Simulation summary

HSE predicts that Ca2NaSbO (P4/mmm) has a calculated lowest direct band-gap energy E_dir of 1.385 eV.

DD-r²SCANH predicts that InAlMo2O8 (P-3m1) (+1% biaxial strain in the (0001) plane) has a calculated lowest direct band-gap energy E_dir of 5.193 eV.

r²SCAN predicts that NaBa2O3 (Immm) has a near-Fermi-level density of states (DOS, window half-width ≈ 0.4 eV) of 1.377 states/eV per atom.

rev-vdW-DF2 predicts that diphosphorus triselenide (P-3m1) has a mean atomic volume of 22 Å3/atom.

MACE-MPA-0 (machine-learned potential) predicts that Pd2PtSi4 (R-3m) (under 3 GPa pressure) has a mean atomic volume of 16 Å3/atom.

HSE predicts that Al6As5Sb (P-4m2) (under 1 GPa pressure) has a calculated lowest direct band-gap energy E_dir of 1.707 eV.

EV93 predicts that BeCd2SeTe2 (P3m1) has a calculated lowest direct band-gap energy E_dir of 1.165 eV.

r²SCAN+D3(BJ)-ATM gives Ba2Ag5BiSe3S3 (Cm) an electron effective mass m* of 0.55 m_e.

r²SCAN gives TlLiCl2 (Cmcm) (remark: without LO-TO splitting) a highest-frequency Γ mode without LO–TO splitting of 371 cm⁻¹.

PET-OMat-S (machine-learned potential) predicts that RhFeF6 (R-3) has a lowest Γ-point phonon frequency excluding acoustic modes (imaginary reported as negative) of 131.8 cm⁻¹.

GGA-PBEsol predicts that indium(III) phosphate (I41/amd) (remark: doubtful: two programs disagree under PBEsol) has a m_h* (harmonic average over directions) of 3.431 m_e.

PET-OMat-S (machine-learned potential) predicts that strontium peroxide (C2/c) (-1.5% equibiaxial strain in (001)) has a mean atomic volume of 15 Å3/atom. When unstrained SrO2 (I4/mmm) is measured, the volume is 13.76 Å³/atom (diffraction).

SevenNet-0 (machine-learned potential) gives Li2SiSe3 (Imm2) an E_f of -0.9 eV/atom.

r²SCAN gives Mg2Sb2SeS3I2 (Cm) an average high-frequency dielectric constant of 7.261 and a polarization-averaged long-wavelength refractive index of 2.695.

GGA-PBEsol gives PdRuYSi2 (I-4m2) a lowest Γ-point phonon frequency excluding acoustic modes (imaginary reported as negative) of 133.9 cm⁻¹, a 300 K lattice-scattering resistivity in the basal plane of 26.37 uOhm cm, a phonon resistivity ρ_ph parallel to c at T = 300 K of 13.11 uOhm cm, a λ_e-ph of 0.308 and a mean free path l_e of conduction electrons at 300 K of 8.803 nm.

HSE predicts that MgLaNO (Pmc21) has a K_0 of 93 GPa.

PBEsol+SOC gives Cu2CoGeSe4 (I-42m) a max. atomic spin moment m_s of 1.780 μ_B and a maximum on-site orbital magnetic moment (absolute value) of 0.145 μ_B.

HSE predicts that GaCoFeTi (F-43m) has a calculated lowest direct band-gap energy E_dir of 1.033 eV.

LAK predicts that cubic dititanium carbide has a near-Fermi-level density of states (DOS, window half-width ≈ 0.4 eV) of 0.507 states/eV per atom.

r²SCAN gives MgTi3Zr3Se2 (P-62m) a mass density of 6.002 g cm⁻³, an average nearest-neighbour interatomic distance of 2.712 angstrom, a cell parameter a of 7.071 angstrom, a lattice parameter c of 3.831 angstrom and a Mg-site bond length averaged over the 6 nearest neighbours of 2.617 angstrom.

PET-MAD-S 1.6 (machine-learned potential) predicts that MgCuZn2 (P63/mmc) has an E_f of -0.1 eV/atom.

r²SCAN gives Zn2BeO3 (Imm2) a mean atomic volume of 10 Å3/atom.

GGA-PBEsol gives PbCaAg2Cl6 (R3) a modulus of rigidity (Hill average) of 6.49 GPa, a Young's modulus E in the Hill approximation of 18.44 GPa, a C11 of 47.73 GPa, a C12 of 34.95 GPa, a C13 of 34.57 GPa and a C33 of 43.38 GPa.

r²SCAN predicts that BeMgSe2 (Cm) has a m_h* (harmonic average over directions) of 0.517 m_e, a modulus of rigidity (Hill average) of 29.54 GPa, a Young's modulus E in the Hill approximation of 76.63 GPa, a Poisson's ratio (Voigt–Reuss–Hill average) of 0.297 and a longitudinal wave velocity of the polycrystalline aggregate of 5.248 km/s.